[DFT-r2SCAN] Mg2Cd2ZnS5 (Cm): static dielectric constant ε0 = 7.8
[DFT-HSE06] D022 NbPd3 (I4/mmm): min. optical phonon freq. at Γ (imag. as negative) = 142.7 cm⁻¹
[DSH] Ca4AsP11 (P1), biaxial ε∥ = -2%, (100) plane: calculated minimum direct band gap = 2.147 eV
[rVV10] PdNiTe4 (P2/m), [001], [010] shear strain component = +4.5%: N(E) within ~0.2 eV of EF = 0.528 states/eV per atom, ΔE vs. the undeformed cell = 5.816 meV atom⁻¹, shearing stress = 1.642 GPa
[DFT-r2SCAN] YNbSe4 (C2/c), -2% biaxial strain in the (010) plane: longest Nb–X distance (X = first-shell neighbor) = 2.712 angstrom, strain along the (010) plane normal = 1.859 %
[SCAN+rVV10] CaGeS2 (Pm): hole effective mass (harmonic mean over directions) = 0.284 m0
[N12] ZnIr2Ga (Fm-3m): N(E) within ~0.2 eV of EF = 0.234 states/eV per atom, mean carrier speed at the Fermi energy = 9.967 10⁵ m/s
[DFT-PBEsol] Mn2Co4In5Ga (I4/mmm): N(E) within ~0.4 eV of EF = 0.730 states/eV per atom, spin polarization near the Fermi level = -9.23 %, modulus of rigidity (Hill average) = 58.89 GPa, isotropic Young's modulus in the Voigt–Reuss–Hill (VRH) scheme = 153.0 GPa, frequency of the highest optical mode at Γ in the computed cell = 255.4 cm⁻¹, largest single-site spin moment (m_max) = 3.047 Bohr magnetons
[WC] ScHf4Ti (Amm2), +1.2% biaxial strain in the (100) plane: N(E) within ~0.2 eV of EF = 0.775 states/eV per atom
[DFT-HSE06] L10 VRh (remark: without LO-TO splitting): highest-frequency Γ mode without LO–TO splitting = 270 cm⁻¹
[DFT-r2SCAN] Zn2Cd3In2S8 (F222): hole effective mass (harmonic mean over directions) = 0.569 m0, frequency of the highest optical mode at Γ in the computed cell = 327.1 cm⁻¹, mixing enthalpy with respect to I-4m2 Zn5In2S8 and I-4m2 Cd5In2S8 = 6.959 meV atom⁻¹
[HSE12s] In2Te5 (I4/m), biaxial ε∥ = -4.5%, (001) plane: cell volume per atom = 33.2 Å^3/atom [measured: unstrained In2Te5 (C2/c): volume = 35.19 Å³/atom (diffraction)]
[DD-r²SCANH] Rb2CaMgSb2 (P-4m2): calculated band gap = 2.32 eV
[DFT (LDA)] AgCuHgSnTe4 (I-4), P = 8 GPa: calculated band gap = 0.00 eV
[DFT-PBEsol] InAl2BAs4 (Amm2): modulus of rigidity (Hill average) = 39.87 GPa, isotropic Young's modulus in the Voigt–Reuss–Hill (VRH) scheme = 100.9 GPa, Poisson's ratio (Voigt–Reuss–Hill average) = 0.266, empirically estimated Vickers hardness = 6.021 GPa, polycrystalline P-wave velocity = 5.212 km/s, isotropic aggregate VS = 2.944 km/s
[SOGGA] La2NiCuGe2 (P-6m2): formation enthalpy = -0.70 eV atom⁻¹